## monoclinic Al5In4Be4LiSi6N20 (space group Pc)
HSE06 results
volume: 10.2 Å³ per atom

## NiFeSe4 (space group P2/m)
r²SCAN results
largest atomic moment: 1.13 μB
magnetisation: 0.00 T
lead of parallel spins over the best other order: -90 meV per magnetic atom

## orthorhombic ZnRb2Sb2Te5 (space group Pnnm)
HSEsol results
formation energy: -0.57 eV per atom

## tetragonal lanthanum beryllium arsenide LaBeAs2 (space group P4/nmm)
r²SCAN results
shear modulus: 41 GPa
Young's modulus: 105 GPa

## monoclinic Re3HSe4 (space group C2/m)
the RPA on the volume (on r²SCAN's orbitals) results
volume by the RPA: 20.32 Å³ per atom

## CuTiO3 (space group Cc)
a test of r²SCAN+U's magnetic order (no splitting calculated) results
remark: not an altermagnet
mean altermagnetic splitting in HSE06: 0.000 eV

## hexagonal U-Os-Ga compound U2OsGa3 (space group P63/mmc)
r²SCAN results
largest atomic moment: 2.48 μB
magnetisation: 0.60 T
size of the spin polarisation at Fermi level: 78 %
lead of parallel spins over the best other order: 41 meV per magnetic atom

## orthorhombic scandium nickel arsenide ScNiAs (space group Pnma)
r²SCAN+rVV10 results
bulk modulus: 143 GPa

## NaHgAs (space group I4/mmm)
r²SCAN+rVV10 results
density: 4.95 g/cm³
energy above competing phases: 83 meV/atom
cohesive energy: 1.90 eV/atom

## tetragonal Ni2O5P (space group I41/amd)
r²SCAN+U results
formation energy: -1.75 eV per atom

## orthorhombic titanium vanadium oxide TiV2O5 (space group Cmcm)
r²SCAN+U results
density: 4.16 g/cm³
experiment: TiV2O5 (berdesinskiite, C2/c): density = 4.536 g/cm³ (from X-ray cell)

## trigonal yttrium aluminum arsenide YAlAs2 (space group P3m1)
r²SCAN+rVV10 results
computed band gap: 0.68 eV

## tetragonal Ag2TlAsS4(101) surface (space group I-42m)
r²SCAN results
surface energy: 0.18 J/m²

## trigonal cobalt hafnium sulfide CoHfS3 (space group P-3m1)
HSE06+D3 results
volume: 20.4 Å³ per atom

## tetragonal scandium iridium tin boride Sc2Ir5SnB2 (space group P4/mbm)
r²SCAN results
volume: 14.1 Å³ per atom

## tetragonal bismuth nickel oxide Bi2NiO6(103) surface (space group P42/mnm)
r²SCAN results
surface energy: 0.94 J/m²

## triclinic SiAs2Se7 (space group P-1)
r²SCAN+rVV10 results
volume: 28.3 Å³ per atom

## rhombohedral rubidium thorium iridium oxide Rb2ThIrO6 (space group R3)
r²SCAN results
bulk modulus: 53 GPa

## cubic Ni2Mn2SbAs (space group F-43m)
r²SCAN results
bulk modulus: 117 GPa

## orthorhombic platinum diarsenide (space group Pnnm)
a learned potential, on a structure that the potential relaxed and DFT didn't results
volume by a learned potential, on a structure that it relaxed and DFT didn't: 18.22 Å³ per atom
formation energy by a learned potential, on a structure that it relaxed and DFT didn't: -0.546 eV per atom
energy above rivals by a learned potential, on a structure that it relaxed and DFT didn't: 43 meV per atom
experiment: PtAs2 (Pa-3): volume = 17.70 Å³/atom (diffraction); PtAs2 (Pa-3): formation enthalpy = -175.7 kJ/mol (powder, 298 K, torsion effusion decomposition pressures)

## tetragonal molybdenum germanide Mo3Ge2 (space group P4/mbm)
r²SCAN results
density: 9.44 g/cm³
energy above competing phases: 253 meV/atom
cohesive energy: 4.83 eV/atom
states at Fermi level: 0.79 per eV per atom

## orthorhombic terbium magnesium sulfide Tb2MgS4 (space group Pca21)
r²SCAN results
density: 5.10 g/cm³
energy above competing phases: 18 meV/atom
experiment: Tb2MgS4 (MnY2S4 type): density = 5.15 g/cm³ (X-ray)

## monoclinic barium lead chromium oxide BaPbCr2O5 (space group P21/m)
r²SCAN+U results
density: 7.11 g/cm³
energy above competing phases: 133 meV/atom

## tetragonal Mo-Pd-Cu compound Mo2PdCu (space group P4mm)
r²SCAN results
net magnetic moment: 0.00 μB per atom